Computed values

- rhombohedral LuNaPo2 [R-3m]: GGA-PBEsol (remark: doubtful) total (electronic + ionic) dielectric constant 18.2
- trigonal GeSi5 [P3m1], at 1.5 GPa: r²SCAN ΔV/V -1.541 %
- Ca5TeSe4 [Immm], at 1.5 GPa: TPSSh computed energy band gap 2.34 eV
- rhombohedral NaPCO [R-3]: HLE17 (remark: doubtful) CBM effective mass 2.08 m0
- beta-BeO, +3% biaxial strain in the (110) plane: r2SCAN0 computed energy band gap 9.81 eV; vs experiment: unstrained BeO (P63mc): band gap = 10.5 eV (300 K, average over anisotropy)
- MgNb2Ni3 [P4/mmm]: LDA mean density of states in a window of roughly ±0.2 eV centred on EF 0.711 states/eV per atom
- purple plague (AuAl2) [Fm-3m], +2.4% biaxial strain in the (001) plane: HSE cell volume per atom 18.5 Å³ per atom; vs experiment: unstrained AuAl2 (Fm-3m): volume = 18.00 Å³/atom (diffraction)
- Sr3P2 [C2/m]: PET-OMat-S (machine-learned potential) cell volume per atom 32.9 Å³ per atom
- triclinic GaBr2I [P-1]: BEEF-vdW cell volume per atom 42.1 Å³ per atom
- cubic FeSi [Pm-3m]: r²SCAN bulk modulus K 270 GPa; vs experiment: bulk modulus = 225 GPa (powder, experimental equation of state to 67 GPa)
- tetragonal NbTiHfGe [P4mm], on the lattice of HfTiNbSn: HSE computed energy band gap 0.00 eV
- 1T-PdSe2, +0.75% shear strain between [0001] and [1-100]: LDA mean density of states in a window of roughly ±0.2 eV centred on EF 0.414 states/eV per atom, Fermi-surface average of vF 5.130 10⁵ m/s, strain energy per atom 0.089 meV/atom, shearing stress (τ) 0.248 GPa
- tetragonal CdZr2Mg2 [I4/mmm]: HSE cell volume per atom 21.9 Å³ per atom
- orthorhombic Co4PdLa [Cmmm]: r²SCAN volumetric mass density 8.578 g/cm3, mean nearest-neighbour distance 2.531 Å, a 4.781 Å, b lattice parameter 9.741 Å, lattice parameter c 3.999 Å, mean distance between the Co site and its first-shell neighbors 2.585 Å
- LiLa2CuO2S2 [P-4m2], -0.8% biaxial strain in the (100) plane: r2SCAN+D4 strain energy per atom 1.151 meV/atom, mean biaxial stress (tension positive) -1.380 GPa
- tetragonal Mo5FeGe2 [P-4m2]: GGA-PBEsol net spin moment 0.19 μ_B/atom
- CrAlCl6 [R-3]: HSE cell volume per atom 20.7 Å³ per atom
- monoclinic ordered PbS0.8Te0.2 [C2/m]: GGA-PBEsol (remark: without LO-TO splitting) highest phonon wavenumber at q = 0 (without LO–TO splitting) 215 cm^-1
- tetragonal ZnNb2Ta3 [P4/mmm]: GGA-PBEsol cell volume per atom 16.9 Å³ per atom
- tetragonal Al4Ir5W [P4/mmm]: GGA-PBEsol bulk resistivity at room temperature 10.5 uOhm cm
- tetragonal Na2Ca2SeTeF2 [P4mm]: r²SCAN directional harmonic mean hole mass ⟨1/mh*⟩⁻¹ 0.673 m0
- tetragonal AuNiRhTa [I-4m2]: HSE12s computed energy band gap 0.00 eV
- tetragonal ordered Cd0.2Mg0.8O [I-4m2]: r²SCAN (remark: doubtful) directional harmonic mean hole mass ⟨1/mh*⟩⁻¹ 1.640 m0
- MgZr3Pt2PdAl2 [Amm2]: HSEsol mean density of states in a window of roughly ±0.2 eV centred on EF 0.319 states/eV per atom
- 2H-AlCuO2: r²SCAN cell volume per atom 9.9 Å³ per atom; vs experiment: volume = 9.99 Å³/atom (diffraction)
- orthorhombic ScLaO3, +1.6% biaxial strain in the (001) plane: LDA strain energy per atom 5.138 meV/atom, mean biaxial stress (tension positive) 4.194 GPa
- orthorhombic PbSc [Cmcm]: r²SCAN mean density of states in a window of roughly ±0.2 eV centred on EF 0.581 states/eV per atom, Fermi-surface average of vF 4.612 10⁵ m/s
- hexagonal Ni2Y2Te [P-6m2]: PET-OMat-S (machine-learned potential) min. optical phonon freq. at Γ (imag. as negative) 87.94 cm^-1
- NbWGe2Si2 [P4mm]: HSE mean density of states in a window of roughly ±0.2 eV centred on EF 0.197 states/eV per atom
- Cu2ZnSnS4 [I-42m]: SevenNet-0 (machine-learned potential) ΔEf -0.47 eV/atom; vs experiment: Cu2ZnSnS4 (I-4): formation enthalpy = -468 kJ/mol, or -0.606 eV per atom (at 298 K, by reaction calorimetry from simple sulphides)
- tetragonal Zn2Pd2La4BC [I4/mmm]: TM ΔEf -0.21 eV/atom
- Mn3Ni2 [Immm]: optB86b-vdW (remark: doubtful: it includes the strain energy of another functional's geometry) ΔEf 0.07 eV/atom